DFT results

| Compound | Space group | System | Functional | Remark | Highest zone-center phonon [cm⁻¹] | experiment |
|---|---|---|---|---|---|---|
| Au3AsTe4 | I-42m | in the Cu3AsTe4 lattice | PET-OMat-S (machine-learned potential) | without LO-TO splitting | 208 | - |
| InN | F-43m | -1.6% biaxial strain parallel to (001) | r2SCAN | without LO-TO splitting | 478 | InN (F-43m): highest zone-centre phonon 457 cm⁻¹ (film, Raman scattering) |
| Y8Si5C | I-4 | - | r2SCAN | without LO-TO splitting | 362 | - |
| ordered In0.25Ga0.75P0.25Sb0.75 | P3m1 | +2% uniaxial deformation along [0001], cell otherwise fixed | r2SCAN | without LO-TO splitting | 327 | - |